First-principles data

At the DFT (PBE) level, tetragonal Ta (No. 136) (biaxially strained by -0.5% in the (001) plane) shows a lattice parameter a of 10.19 angstrom, a c of 5.364 angstrom, a crystallographic density Dx of 16.17 g cm⁻³, an average nearest-neighbour interatomic distance of 2.731 angstrom, a shortest bond length from Ta to its first coordination sphere of 2.674 angstrom and a maximum first-shell bond length around tantalum of 3.366 angstrom. Experiment gives unstrained Ta (tetragonal beta-uranium type, P42/mnm) a = 10.194, c = 5.313 Å (X-ray diffraction). Experiment gives unstrained Ta (β, P42/mnm) a density of 16.326 g/cm³.

At the DFT (PBE) level, HfFeO3 (No. 148) shows a formation enthalpy of -2.32 eV atom⁻¹.